Simulation summary

| crystal | space group | case | functional | remark | result | measured |
|---|---|---|---|---|---|---|
| monoclinic As₂B₃GaPSb | Cm | - | DFT (PBEsol) | - | Debye temperature from elastic constants 516.1 K | - |
| cubic TiW | Fd3̄m | - | DFT (PBEsol) | doubtful | mean magnitude of the group velocity on the Fermi surface 4.102 10⁵ m/s | - |
| L10 CoPd | - | - | PET-OMat-S (machine-learned potential) | - | mean atomic volume 13.3 Å^3/atom | - |
| trigonal SSe₅W₃ | P3m1 | - | DFT-LDA | - | mean atomic volume 19.2 Å^3/atom | - |
| orthorhombic Cu₃Pd | Pmm2 | - | r2SCAN meta-GGA | - | resistivity ρ at 300 K 3.0 μΩ cm | - |
| rhombohedral GePb₅Sn₂ | R3m | - | DFT-LDA | doubtful: it includes the strain energy of another functional's geometry | enthalpy of formation 0.26 eV/atom | - |
| Sr4Se2BrCl3 | Cm | - | HSE06 hybrid DFT | - | calculated smallest valence-to-conduction band gap at the same k-point 4.483 eV | - |
| trigonal SSe₂Sr₃ | P3̄m1 | at 0.5 GPa | DFT (PBEsol) | - | low-frequency dielectric constant 11.3 | - |
| tetragonal AlNaO₄Sn | I4̄ | - | r2SCAN+rVV10 | doubtful: it includes the strain energy of another functional's geometry | enthalpy of formation -2.32 eV/atom | - |
| Ba2BN2Cl | R-3m | - | LAK | - | mean atomic volume 24.8 Å^3/atom | - |
| Ga3AlN2As2 | R3m | - | PET-OMat-S (machine-learned potential) | - | mean atomic volume 17.2 Å^3/atom | - |
| Ac2NOCl | P3m1 | - | r2SCAN meta-GGA | - | mean atomic volume 23.4 Å^3/atom | - |
| trigonal InNaS₂ | P3̄m1 | - | PET-MAD-S 1.6 (machine-learned potential) | - | bulk modulus 51 GPa | - |
| trigonal CF₂La₂ | P3̄m1 | - | HSE06 hybrid DFT | - | calculated E_g 1.59 eV | - |
| cubic GeIrV | F4̄3m | - | LAK | - | enthalpy of formation -0.63 eV/atom | - |
| trigonal Ba₃Nb₂O₉Sr | P3̄m1 | ε_biax = -3% in the (101̄0) plane | DFT (PBEsol) | - | energy relative to the unstrained structure 15.00 meV/atom; average of the two in-plane principal stresses (tension taken as positive) -5.089 GPa | - |
| monoclinic Cl₂HfI₂ | P2/c | - | rVV10 | - | highest zone-center phonon frequency of the computed cell 288.5 cm⁻¹ | - |
| tetragonal GeLi₂Se₄Zn | I4̄2m | - | r2SCAN+SOC | - | enthalpy of formation -0.89 eV/atom | - |
| M'-LuTaO4 | P2/c | - | DFT-LDA | - | mean atomic volume 11.3 Å^3/atom | volume = 11.92 Å³/atom (diffraction) |
| tetragonal AsClMg₄Se₂ | I4/mmm | - | DFT (PBEsol) | - | single-crystal elastic constant C33 66.49 GPa; single-crystal elastic constant C44 34.74 GPa; highest zone-center phonon frequency of the computed cell 270.8 cm⁻¹; Poisson's ratio (Hill) 0.238; polycrystalline P-wave velocity 5.204 km s⁻¹; transverse elastic wave velocity in the polycrystal 3.049 km s⁻¹ | - |
| epsilon-FeSi-type nickel monosilicide | - | uniaxial [111] strain of +1.2% | HSEsol | - | calculated E_g 0.00 eV | unstrained NiSi (Pnma): band gap = 0 eV (metallic, no gap) |
| tetragonal Al₄Ba₂Ga₃InLa₂ | I4mm | - | PBEsol+D3 | - | electronic DOS in a window of about ±0.4 eV centered on the Fermi energy 0.728 states/eV per atom | - |
| tetragonal AsBiCa₂Cs₂ | P4mm | - | r2SCAN meta-GGA | - | lowest optical phonon frequency at Γ (imaginary shown as negative) 35.85 cm⁻¹; directionally averaged lattice thermal conductivity κ_L at 300 K 1.107 W/m-K; phonon thermal conductivity perpendicular to the c-axis at 300 K 1.417 W/m-K; lattice contribution to the c-axis thermal conductivity at 300 K 0.486 W/m-K; directionally averaged lattice thermal conductivity at 300 K without isotope scattering 1.118 W/m-K | - |
| B2AsSb | P-4m2 | -1.5% uniaxial strain along [001] | DD-r2SCANH | - | calculated E_g 1.26 eV | - |
| tetragonal Cu₂NiTa | P4mm | - | DFT-LDA | - | electronic DOS in a window of about ±0.2 eV centered on the Fermi energy 0.506 states/eV per atom; mean magnitude of the group velocity on the Fermi surface 4.589 10⁵ m/s | - |
| triclinic Hf₄Hg₃Pt₄Zn | P1̄ | - | DFT (PBEsol) | - | bulk modulus 169 GPa | - |
| monoclinic BiC₂O₃ | C2/m | - | MN12-SX | - | calculated E_g 3.72 eV | - |
| tetragonal AgCuIn₂Te₄ | I4̄ | at 3 GPa | DFT (PBEsol) | - | mean atomic volume 29.6 Å^3/atom | - |
| orthorhombic CrO₄W | Immm | - | AM05 | - | largest on-site spin moment 2.515 μB | - |
| hexagonal AcCsTe₂ | P6₃/mmc | - | r2SCAN meta-GGA | - | length of lattice vector a 4.899 Å; unit-cell parameter c 17.95 Å; calculated density 5.476 g cm⁻³; ⟨d_NN⟩ 3.494 Å | - |
| tetragonal HgTe₂Zn | P4̄m2 | - | HISS | - | calculated smallest valence-to-conduction band gap at the same k-point 1.199 eV | - |
| FeRhCoSi | F-43m | -2% uniaxial strain along [001] | r2SCAN+SOC | - | electronic DOS in a window of about ±0.2 eV centered on the Fermi energy 0.656 states/eV per atom; largest on-site spin moment 3.207 μB; maximum absolute local orbital moment 0.061 μB | - |